First-principles data

According to DFT (r2SCAN), CdMg3S3Se (space group R3m) has a lattice constant a of 4.092 Å, a lattice constant c of 40.09 Å, a density of 3.089 g/cm³ and a mean distance to the nearest neighbour of 2.478 Å.
At the PET-MAD-S 1.6 (machine-learned potential) level, YNbSi (space group P4/nmm, No. 129) (remark: without LO-TO splitting) shows a highest zone-center phonon frequency of 290 cm⁻¹.
At the r2SCAN+D3(BJ) level, H2InCl5 (space group P1) (on the lattice of H2GaCl5) (remark: without LO-TO splitting) shows a highest zone-center phonon frequency of 2765 cm⁻¹.
According to rMS-RPBEl, hafnium diantimonide (space group P4/nmm, No. 129) (+4.5% [110]/[001] shear strain) has a density of states within about 0.2 eV of the Fermi level of 0.343 states/eV per atom, an energy relative to the unstrained cell of 4.016 meV/atom and a shear stress of 1.275 GPa.
At the LDA+SOC level, MgSn₄Se₅ (space group R3̄m, No. 166) ((0001) in-plane biaxial strain of +1%) (remark: doubtful: so small a gap may close between the k-points) shows a computed band gap of 0.02 eV.
At the DFT-PBEsol level, Na₂AuH₅ (space group I4mm, No. 107) shows a hole mass (harmonic mean over directions) of 0.568 m_e, a shear modulus (Hill average) of 12.65 GPa, a Young's modulus (Hill average) of 31.51 GPa, an elastic constant C11 of 37.01 GPa and an elastic constant C12 of 12.14 GPa.
According to DFT-PBEsol, Pd₂AuCu (space group P4/mmm, No. 123) has a lowest optical phonon at the zone centre (negative if imaginary) of 118.8 cm⁻¹.
At the OFR2 level, molybdenum dinitride (space group P6̄m2, No. 187) ((0001) in-plane biaxial strain of -2%) shows a volume of 9.2 Å³ per atom.
At the hybrid DFT (HSE06) level, C15 NbCo₂ (space group Fd3̄m, No. 227) (remark: without LO-TO splitting) shows a highest zone-center phonon frequency of 386 cm⁻¹.
At the SevenNet-l3i5 (machine-learned potential) level, BaSr7Au4 (space group P3m1) shows a transverse speed of sound in a polycrystal of 1.325 km/s and an elastic Debye temperature of 124.3 K.
At the hybrid DFT (HSE06) level, molybdenum trichloride (space group R3̄c, No. 167) (remark: not the ground state) shows a formation energy of -1.03 eV per atom. Experimentally, MoCl3 (monoclinic) has a formation enthalpy of -393 kJ/mol (298 K).
According to HISS+SOC, Cd3Hg2S4Te (space group Imm2) (-1.5% biaxial strain in the (100) plane) has a computed band gap of 1.00 eV.
At the MACE-MPA-0 (machine-learned potential) level, epsilon-bismuth oxide (space group Pccn, No. 56) ((100) in-plane biaxial strain of -3%) (remark: doubtful: it relaxed to a cell whose proportions differ from the given one's by over 8%) shows a volume of 21.2 Å³ per atom. In the lab, unstrained Bi2O3 (Pccn) shows a volume of 17.62 Å³/atom (293 K, diffraction).
At the HSE03 level, YOs (space group P63/mmc) (remark: without LO-TO splitting) shows a highest zone-center phonon frequency of 274 cm⁻¹.
At the DFT-PBEsol level, Zr₄Cu₃PdAl₄ (space group P2/m, No. 10) (remark: doubtful: the cells may be in different spin or electronic states, so their differences needn't come from the stated change) shows an energy of mixing from ZrCuAl and ZrPdAl in the Imma structure of 0.848 meV/atom.
At the DFT (r2SCAN) level, CdSiN₂ (space group R3̄m, No. 166) (using the CdCN₂ cell parameters) shows a mean distance to the nearest neighbour of 1.724 Å and a mean distance from the Si site to its 2 nearest neighbours of 1.557 Å.
According to evGW@r2SCAN, Ba₃In₂O₆ (space group I4/mmm, No. 139) has a computed band gap of 2.14 eV. Experimentally, it has a band gap of 2.8 eV (tetragonal, powder).
According to hybrid DFT (HSE06), Rb₃K₃TeS₂Se₃ (space group R3, No. 146) (-0.75% [11̄00] uniaxial strain) has a lattice constant a of 9.152 Å, a lattice constant c of 18.57 Å, a density of 2.950 g/cm³, a mean distance to the nearest neighbour of 2.868 Å, a shortest distance from Rb to its first shell of neighbours of 3.517 Å and a longest distance from Rb to its first shell of neighbours of 4.488 Å.
According to DFT (LDA), TaNb₂SiC₄ (space group P3m1, No. 156) (at p = 4.5 GPa) has a volume of 12.4 Å³ per atom.
At the rev-vdW-DF2 level, InBi (space group P4/nmm) (+0.8% biaxial strain in the (001) plane) shows a computed band gap of 0.00 eV.
According to PET-MAD-S 1.6 (machine-learned potential), nickel germanide (space group Pmmn, No. 59) (using the NiSi cell parameters) has a lowest optical phonon at the zone centre (negative if imaginary) of 136.4 cm⁻¹.
According to DFT (r2SCAN), Sr₂CuO₂Cl (space group R3̄m, No. 166) has an elastic constant C33 of 88.82 GPa, an elastic constant C44 of 17.78 GPa, a Poisson's ratio (Hill average) of 0.335, a longitudinal speed of sound in a polycrystal of 4.595 km/s, a transverse speed of sound in a polycrystal of 2.288 km/s and an elastic Debye temperature of 275.4 K.
At the DFT (r2SCAN) level, Sr3GeO (space group Imma) shows a volume of 25.7 Å³ per atom. When Sr3GeO (Pnma) is measured, the volume is 25.73 Å³/atom (diffraction).
At the DFT-PBEsol level, Ba₃Ti₂SnO₉ (space group P3̄m1, No. 164) shows a volume of 13.0 Å³ per atom.